[r2SCAN meta-GGA] Pt2ZnP (P21), no spin: atomic volume = 15.4 Å3/atom
[r2SCAN+rVV10] RaThBr6 (No. 15): atomic volume = 37.3 Å3/atom
[r2SCAN+D4] Au2IBr (No. 12): atomic volume = 31.2 Å3/atom
[r2SCAN+rVV10] Ra3BiO3Br3 (No. 62): atomic volume = 29.1 Å3/atom
[r2SCAN meta-GGA] BiNbO4 (No. 30): atomic volume = 13.7 Å3/atom; vs expt.: BiNbO4 (P-1): volume = 13.55 Å³/atom (diffraction)
[r2SCAN+U] Fe2(PO4)Cl (No. 88): atomic volume = 13.4 Å3/atom; vs expt.: Fe2(PO4)Cl (C2/c): volume = 13.54 Å³/atom (diffraction)
[DFT (PBE)] TbB2C2 (No. 127): atomic volume = 10.3 Å3/atom; vs expt.: volume = 10.29 Å³/atom (diffraction)
[r2SCAN+rVV10] La2Te3 (No. 167): atomic volume = 34.3 Å3/atom
[DFT (PBE)] wurtzite FeN: atomic volume = 9.5 Å3/atom; vs expt.: FeN (F-43m): volume = 9.99 Å³/atom (diffraction)
[r2SCAN+U] LiNiCrO3 (No. 12): atomic volume = 8.9 Å3/atom
[r2SCAN meta-GGA] AgAuBr2 (No. 12): atomic volume = 28.1 Å3/atom
[DFT (PBEsol)] ReB2-type MnB2 (No. 194): atomic volume = 7.5 Å3/atom; vs expt.: MnB2 (P6/mmm): volume = 7.92 Å³/atom (diffraction)